Formula	Space group	System	measured	Method	Remark	Result
Au-In compound AuIn4	Ccce	(110)-oriented surface, t_film = 8.6 Å	-	PBE	-	mean density of states in a window of roughly ±0.2 eV centred on E_F 0.419 states/eV per atom
Li3Ga2	R-3m	(0001) surface, 18.4 Å film	-	PBEsol	-	mean density of states in a window of roughly ±0.2 eV centred on E_F 0.366 states/eV per atom
Co-Cu-Sn compound CoCuSn2	P-3m1	(10-10)-oriented surface, t_film = 6.9 Å	-	r2SCAN	-	mean density of states in a window of roughly ±0.2 eV centred on E_F 0.599 states/eV per atom
cobalt nickel silicide CoNi2Si6	P-3m1	(11-20)-oriented surface, t_film = 3.8 Å	-	PBE	doubtful	mean density of states in a window of roughly ±0.2 eV centred on E_F 0.456 states/eV per atom
niobium tungsten chromium nitride NbWCr2N2	P4/nmm	(100)-oriented surface, t_film = 6.0 Å	-	r2SCAN	doubtful	mean density of states in a window of roughly ±0.2 eV centred on E_F 0.595 states/eV per atom
Au-In-Sn compound AuInSn	-	(110) slab, approximately 9 Å thick, with Bi on the outermost In sites	-	PBE	-	mean density of states in a window of roughly ±0.2 eV centred on E_F 0.540 states/eV per atom
rutile O2Ru	-	-	-	vdW-DF-C09	-	mean density of states in a window of roughly ±0.2 eV centred on E_F 0.548 states/eV per atom
MgPb	Pmma	(100) surface, 16.0 Å film	-	LDA (VWN)	doubtful: the cells may differ in a second way, such as a distortion that only some of them made, so their differences needn't come from the stated change	mean density of states in a window of roughly ±0.2 eV centred on E_F 0.405 states/eV per atom
WC-type CMo	-	(11-20)-oriented surface, t_film = 5.8 Å	-	PBE	-	mean density of states in a window of roughly ±0.2 eV centred on E_F 0.591 states/eV per atom
CeAlSi	I41md	(110) surface, 4.4 Å film	-	PBEsol	doubtful	mean density of states in a window of roughly ±0.2 eV centred on E_F 2.348 states/eV per atom; spin polarization around the Fermi energy 78.16 %
hexagonal close-packed Pb	-	(0001)-oriented surface, t_film = 8.7 Å	-	PBE	-	mean density of states in a window of roughly ±0.2 eV centred on E_F 0.899 states/eV per atom
PtCu	P4mm	(110) surface, 3.9 Å film	-	LDA	doubtful	mean density of states in a window of roughly ±0.2 eV centred on E_F 1.002 states/eV per atom
L10 NiPt	P4/mmm	-	Ni0.5Pt0.5 (alloy, Fm-3m): ordered moment 0.28 μB (for Ni, magnetic diffuse neutron scattering)	r2SCAN	-	mean density of states in a window of roughly ±0.2 eV centred on E_F 0.996 states/eV per atom; mean carrier speed at the Fermi energy 4.247 10⁵ m/s; spin polarization around the Fermi energy -61.50 %; largest atomic spin magnetic moment 0.887 μ_B
yttrium boride YB12	Fm-3m	(001)-oriented surface, t_film = 11.2 Å	-	PBEsol	-	mean density of states in a window of roughly ±0.2 eV centred on E_F 0.168 states/eV per atom
hcp Sr	P63/mmc	-	-	PBEsol	-	mean density of states in a window of roughly ±0.2 eV centred on E_F 1.529 states/eV per atom; mean carrier speed at the Fermi energy 2.343 10⁵ m/s
rock-salt NTi	-	(110)-oriented surface, t_film = 10.4 Å	-	LDA	-	mean density of states in a window of roughly ±0.2 eV centred on E_F 0.456 states/eV per atom
Ru-Ir compound RuIr	Pmmn	(001)-oriented surface, t_film = 9.5 Å	-	PBE	-	mean density of states in a window of roughly ±0.2 eV centred on E_F 1.432 states/eV per atom
Ag-Cu-Al compound AgCuAl2	Cm	(010)-oriented surface, t_film = 7.4 Å	-	PBE	doubtful	mean density of states in a window of roughly ±0.2 eV centred on E_F 0.265 states/eV per atom
K	-	(0001) slab, approximately 8 Å thick, with Rb on the outermost K sites	-	PBE+SOC	-	mean density of states in a window of roughly ±0.2 eV centred on E_F 0.774 states/eV per atom
iron cobalt silicide FeCoSi4	R-3m	-	-	PBEsol	-	mean density of states in a window of roughly ±0.2 eV centred on E_F 0.587 states/eV per atom
fcc Ni	-	(111)-oriented surface, t_film = 8.0 Å	-	PBEsol	-	mean density of states in a window of roughly ±0.2 eV centred on E_F 1.742 states/eV per atom; spin polarization around the Fermi energy -80.34 %; largest atomic spin magnetic moment 0.726 μ_B
RuIr5	C2/m	(100) surface, 4.4 Å film	-	LDA	-	mean density of states in a window of roughly ±0.2 eV centred on E_F 1.347 states/eV per atom
cobalt nickel boride CoNiB2	Amm2	(110)-oriented surface, t_film = 6.2 Å	-	PBEsol	-	mean density of states in a window of roughly ±0.2 eV centred on E_F 0.480 states/eV per atom
LaNiBN	P4/nmm	-	-	r2SCAN	-	mean density of states in a window of roughly ±0.2 eV centred on E_F 0.434 states/eV per atom